Computed values

DFT-r2SCAN gives As2 Mg2 Y1 (space group P-3m1, no. 164) a formation energy of -1.04 eV per atom.
DFT-r2SCAN gives K1 Li2 O4 V1 (space group I-42m, no. 121) a formation energy of -2.45 eV per atom.
DFT-PBEsol gives O1 S5 Zn6 (space group Pm, no. 6) a formation energy of -0.88 eV per atom.
DFT-r2SCAN gives Au3 Hf1 S4 (space group P-43m, no. 215) a formation energy of -0.47 eV per atom.
DFT-PBEsol predicts that As1 Rb1 Sn1 (space group R3m, no. 160) has a formation energy of -0.36 eV per atom.
N12 gives Al1 Cu1 Ir1 Pd1 (space group F-43m, no. 216) a formation energy of -0.51 eV per atom.
DFT-PBEsol gives Ag1 In5 Te8 (space group P-42m, no. 111) a formation energy of -0.25 eV per atom. Experiment gives it a formation enthalpy of -507 kJ/mol (at 298 K, by electromotive force measurements).
SOGGA predicts that In4P2AsSb (space group I-4) has a formation energy of -0.10 eV per atom.
N12 gives Sn1 Ta1 V1 (space group Imma, no. 74) a formation energy of 0.03 eV per atom.
MACE-MPA-0 (machine-learned potential) predicts that NaPtO6I (space group P312) has a formation energy of -0.87 eV per atom.
DFT (LDA) gives ζ′-Au₅Sn a formation energy of -0.06 eV per atom. Experimentally, it has a formation enthalpy of -34.8 kJ/mol, or -0.0601 eV/atom (ζ′, hcp).
DFT-r2SCAN gives Ge2 Si3 (space group R-3m, no. 166) a formation energy of 0.01 eV per atom.
OFR2 predicts that Al1 Cu1 Rh2 (space group Fm-3m, no. 225) has a formation energy of -0.51 eV per atom.
SevenNet-l3i5+D3(BJ) (machine-learned potential) gives Br3 Cl1 S4 Ti2 (space group P1, no. 1) a formation energy of -1.18 eV per atom.
DFT-r2SCAN predicts that Au4 B1 Cu2 Sc2 (space group I4/mmm, no. 139) has a formation energy of -0.27 eV per atom.
DFT-HSE06 gives La2SnTe (space group R-3m) a formation energy of -1.41 eV per atom.